DFT results

Within r²SCAN, Cu6 O8 Zn1 [Fm-3m, cubic] is found to have a volume per atom of 12.2 Å^3/atom.
Within r²SCAN, K1 Na1 O4 S1 [P3m1, trigonal] is found to have a volume per atom of 13.8 Å^3/atom. In the lab, K1 Na1 O4 S1 (P3m1) shows a volume of 13.96 Å³/atom (diffraction).
Ba1 Cu1 La1 Se1 Te2 [Cmcm, orthorhombic] was studied in r²SCAN+rVV10, where its volume per atom equals 30.7 Å^3/atom.
HgGeTe [P3m1] was studied in r²SCAN+rVV10, where its volume per atom equals 27.0 Å^3/atom.
Ge1 S2 Sr1 [Pm, monoclinic] was studied in r²SCAN, where its volume per atom equals 23.5 Å^3/atom.
α-PbSnF4 [P4/nmm, tetragonal] was studied in r²SCAN+rVV10, where its volume per atom equals 15.6 Å^3/atom.
hexagonal C40 TiSi2 was studied in r²SCAN, where its volume per atom equals 14.0 Å^3/atom. In the lab, TiSi2 (Fddd) shows a volume of 14.14 Å³/atom (diffraction).
Within r²SCAN+rVV10, Ba5 Bi2 O2 [C2/m, monoclinic] is found to have a volume per atom of 34.2 Å^3/atom.
O8 Sr4 Ta1 V1 [Cmmm, orthorhombic] was studied in r²SCAN+U, where its volume per atom equals 14.1 Å^3/atom.
SrAg2GeS4 [I222] was studied in r²SCAN, where its volume per atom equals 22.6 Å^3/atom.
In2TiO5 [Cmcm] was studied in r²SCAN, where its volume per atom equals 13.3 Å^3/atom.
Cl1 Eu1 O3 Se1 [Pnma, orthorhombic] was studied in r²SCAN, where its volume per atom equals 19.4 Å^3/atom.
Within r²SCAN, Ga1 K1 Na2 O3 [Pnma, orthorhombic] is found to have a volume per atom of 14.4 Å^3/atom.
Within r²SCAN+U+rVV10, Fr3Fe2Cl9 [P63/mmc] is found to have a volume per atom of 29.5 Å^3/atom.
Within r²SCAN, K2Li(NH2)3 [P42/m] is found to have a volume per atom of 11.4 Å^3/atom. In experiments on it, the volume is 11.52 Å³/atom (diffraction).
Ni1 Si2 Yb1 [Cmcm, orthorhombic] was studied in r²SCAN, where its volume per atom equals 16.0 Å^3/atom.
Within r²SCAN+rVV10, ordered W0.25Mo0.75SeS [P3m1, trigonal] is found to have a volume per atom of 19.3 Å^3/atom.
Ge1 O6 Sr1 Te1 [P-31c, trigonal] was studied in r²SCAN, where its volume per atom equals 13.5 Å^3/atom. In the lab, Ge1 O6 Sr1 Te1 (P312) shows a volume of 13.34 Å³/atom (diffraction).
Cl1 Lu1 Mo1 O4 [P-1, triclinic] was studied in r²SCAN, where its volume per atom equals 16.7 Å^3/atom.
Within r²SCAN+rVV10, GaAlP2S8 [P222] is found to have a volume per atom of 25.2 Å^3/atom.
F6 Mg2 V1 [P42/mnm, tetragonal] was studied in r²SCAN+U, where its volume per atom equals 11.4 Å^3/atom.
Cd2 Mg1 S3 [Imm2, orthorhombic] was studied in r²SCAN, where its volume per atom equals 24.4 Å^3/atom.
Within r²SCAN, breathing pyrochlore CuGaCr4S8 is found to have a volume per atom of 17.6 Å^3/atom.
Within r²SCAN, Ba2 F18 Zn7 [P-1, triclinic] is found to have a volume per atom of 12.6 Å^3/atom. When it is measured, the volume is 12.68 Å³/atom (diffraction).